Crystal & Symmetry & Case & Theory & Remark & Result & experiment \\
\hline
Pt$_{2}$B & Pnnm & - & HSE06 hybrid DFT & - & DOS near E$_{F}$ (about ±0.4 eV) 0.195 states/eV per atom; shear modulus (VRH average) 65.78 GPa; aggregate Young's modulus Y (VRH) 181.1 GPa; maximum phonon frequency at Γ (simulation cell) 601.0 1/cm; polycrystalline Poisson's ratio ν (Hill average) 0.376; polycrystalline longitudinal elastic wave velocity v$_{l}$ 4.400 km/s & - \\
LuCoC$_{2}$ & Amm2 & - & DFT-LDA & - & DOS near E$_{F}$ (about ±0.4 eV) 0.425 states/eV per atom & - \\
ZnGaSnBi$_{2}$Sb & Imm2 & - & v2-sregTM & doubtful & DOS near E$_{F}$ (about ±0.4 eV) 0.144 states/eV per atom & - \\
TiNbN & P4/nmm & - & HSEsol & - & DOS near E$_{F}$ (about ±0.4 eV) 0.355 states/eV per atom & - \\
BaSrCuO2Se & I4/mmm & +1% biaxial strain in the (001) plane & WC & - & DOS near E$_{F}$ (about ±0.4 eV) 0.377 states/eV per atom & - \\
HfNb$_{2}$N$_{3}$ & P$\bar{6}$m2 & - & MS2 & - & DOS near E$_{F}$ (about ±0.4 eV) 0.271 states/eV per atom & - \\
LuMn$_{2}$Ge$_{2}$ & Fmmm & - & r2SCAN meta-GGA & - & DOS near E$_{F}$ (about ±0.4 eV) 0.547 states/eV per atom; spin polarization near the Fermi level -33.18 %; highest spin moment of any atom 3.617 Bohr magnetons & LuMn2Ge2 (I4/mmm): ordered moment 2.32 μB (polycrystal, for Mn, 2 K, neutron powder diffraction) \\
Nb$_{2}$Se & P4/nmm & - & rVV10 & - & DOS near E$_{F}$ (about ±0.4 eV) 0.629 states/eV per atom; maximum phonon frequency at Γ (simulation cell) 251.7 1/cm & - \\
InSbTe$_{3}$ & Cm & - & DFT-LDA & - & DOS near E$_{F}$ (about ±0.4 eV) 0.303 states/eV per atom & - \\
LuTi$_{2}$Co$_{3}$ & P4/mmm & - & r2SCAN meta-GGA & - & DOS near E$_{F}$ (about ±0.4 eV) 0.430 states/eV per atom; spin polarization near the Fermi level 60.25 %; highest spin moment of any atom 1.331 Bohr magnetons & - \\
Ge$_{3}$As$_{4}$ & P6$_{3}$/m & - & WC & - & DOS near E$_{F}$ (about ±0.4 eV) 0.244 states/eV per atom & - \\
V$_{6}$Mo$_{3}$Ti$_{2}$Cr & Immm & - & DFT (PBEsol) & - & DOS near E$_{F}$ (about ±0.4 eV) 1.337 states/eV per atom; shear modulus (VRH average) 41.96 GPa; aggregate Young's modulus Y (VRH) 117.7 GPa; maximum phonon frequency at Γ (simulation cell) 286.5 1/cm; mixing energy relative to V$_{2}$MoCr and V$_{2}$MoTi in the Fm$\bar{3}$m structure 1.700 meV/atom; polycrystalline Poisson's ratio ν (Hill average) 0.403 & - \\
Rh$_{3}$Cu$_{6}$InSn$_{2}$ & C2/m & - & r2SCAN+D3(BJ)-ATM & - & DOS near E$_{F}$ (about ±0.4 eV) 0.353 states/eV per atom; mixing energy relative to RhCu$_{2}$In and RhCu$_{2}$Sn in the P4/mmm structure -6.947 meV/atom & - \\
SiSeSF$_{5}$ & Cm & - & DFT-LDA & - & DOS near E$_{F}$ (about ±0.4 eV) 0.155 states/eV per atom & - \\
Ta$_{5}$Mo & P4/mmm & - & HSE06 hybrid DFT & - & DOS near E$_{F}$ (about ±0.4 eV) 0.911 states/eV per atom; maximum phonon frequency at Γ (simulation cell) 224.8 1/cm & - \\
1T-TaSe$_{2}$ & - & - & rVV10 & - & DOS near E$_{F}$ (about ±0.4 eV) 0.520 states/eV per atom & - \\
YRhSi & P4/nmm & - & HSE06 hybrid DFT & - & DOS near E$_{F}$ (about ±0.4 eV) 0.390 states/eV per atom & - \\
YNi & P21/m & - & HSEsol & doubtful: it relaxed to a cell whose proportions differ from the given one's by over 8% & DOS near E$_{F}$ (about ±0.4 eV) 0.551 states/eV per atom & - \\
Cr$_{2}$MoCo & Fm$\bar{3}$m & - & AM05 & doubtful & DOS near E$_{F}$ (about ±0.4 eV) 1.145 states/eV per atom; spin polarization near the Fermi level 42.81 %; highest spin moment of any atom 1.125 Bohr magnetons & - \\
Ga2InNAs2 & Cm & - & DFT (PBEsol) & - & DOS near E$_{F}$ (about ±0.4 eV) 0.092 states/eV per atom; maximum phonon frequency at Γ (simulation cell) 554.8 1/cm & - \\
Co$_{4}$HfV$_{3}$ & Im$\bar{3}$m & - & PBEsol+SOC & - & DOS near E$_{F}$ (about ±0.4 eV) 1.176 states/eV per atom; highest spin moment of any atom 1.083 Bohr magnetons; maximum absolute local orbital moment 0.046 Bohr magnetons & - \\
ordered TiGe$_{0.5}$Si$_{0.5}$ & Amm2 & - & AM05 & - & DOS near E$_{F}$ (about ±0.4 eV) 0.723 states/eV per atom & - \\
CoPd$_{3}$Si$_{8}$ & Pm$\bar{3}$m & - & DFT (PBEsol) & - & DOS near E$_{F}$ (about ±0.4 eV) 0.258 states/eV per atom & - \\
Ga$_{3}$AlP$_{3}$N & Pmm2 & - & WC & - & DOS near E$_{F}$ (about ±0.4 eV) 0.024 states/eV per atom & - \\
MnFeCo6B4 & Amm2 & - & HSE06 hybrid DFT & - & DOS near E$_{F}$ (about ±0.4 eV) 0.233 states/eV per atom; spin polarization near the Fermi level -14.62 %; highest spin moment of any atom 3.469 Bohr magnetons & - \\
WSnSe$_{3}$Te & P3m1 & - & DFT-LDA & - & DOS near E$_{F}$ (about ±0.4 eV) 0.385 states/eV per atom & - \\
BiFeO$_{3}$ & R$\bar{3}$c & - & BEEF-vdW & - & DOS near E$_{F}$ (about ±0.4 eV) 0.578 states/eV per atom; spin polarization near the Fermi level -53.34 %; highest spin moment of any atom 3.357 Bohr magnetons & BiFeO3 (R3c): ordered moment 3.75 μB (for Fe) \\
Al$_{2}$Sn$_{2}$Se$_{3}$S & Fmm2 & - & HSE06 hybrid DFT & - & DOS near E$_{F}$ (about ±0.4 eV) 0.238 states/eV per atom & - \\
TaAsO & P2$_{1}$/c & - & DFT (PBEsol) & - & DOS near E$_{F}$ (about ±0.4 eV) 0.417 states/eV per atom & - \\
Ru$_{2}$NiPtO$_{8}$ & Immm & - & DFT (PBEsol) & - & DOS near E$_{F}$ (about ±0.4 eV) 0.564 states/eV per atom; spin polarization near the Fermi level 16.18 %; shear modulus (VRH average) 88.13 GPa; aggregate Young's modulus Y (VRH) 235.0 GPa; highest spin moment of any atom 1.037 Bohr magnetons; polycrystalline Poisson's ratio ν (Hill average) 0.333 & - \\
Y$_{3}$Sc$_{5}$O$_{4}$ & C2 & - & r2SCAN+D3(BJ)-ATM & - & DOS near E$_{F}$ (about ±0.4 eV) 0.619 states/eV per atom & - \\
FeMn$_{4}$ & I4/m & - & optB86b-vdW & - & DOS near E$_{F}$ (about ±0.4 eV) 1.272 states/eV per atom; highest spin moment of any atom 1.313 Bohr magnetons & - \\